Simulation summary

- cubic BeSe (space group Fm3̄m): GGA-PBEsol energy difference ΔE with respect to the zincblende phase 478.1 meV atom⁻¹
- Al2AsP (space group P-4m2), +1.5% uniaxial strain along [001]: GGA-PBE theoretical energy gap 1.1 eV
- monoclinic In₂Al₂GaAs₅ (space group C2): GGA-PBEsol E_f -0.3 eV atom⁻¹
- high quartz (SiO₂), under uniaxial strain of +1.5% in the [11̄00] direction, other dimensions fixed: MACE-MPA-0 (machine-learned potential) E_strained − E_unstrained 1.992 meV atom⁻¹, tension-positive uniaxial stress 3.031 GPa
- orthorhombic Ba₂ZrTiSe₆ (space group Pmm2): AM05 mean atomic volume 27 Å³/atom
- Se (space group P3121): PET-MAD-S 1.6+D3(BJ) (machine-learned potential) (remark: doubtful: it relaxed to a cell whose proportions differ from the given one's by over 8%; without LO-TO splitting) top zone-centre optical mode 221 cm^-1; vs measured: highest zone-centre phonon = 237 cm⁻¹ (trigonal selenium, single crystal, A1, Raman)
- A15 Mo3Si (space group Pm-3n), -1% biaxial strain in the (110) plane: GGA-PBE (remark: doubtful) DOS near E_F (about ±0.2 eV) 0.425 states/eV per atom
- tetragonal ScAuGe (space group P4₂/mmc): GGA-PBEsol mean atomic volume 21 Å³/atom; vs measured: ScAuGe (P63mc): volume = 18.34 Å³/atom (diffraction)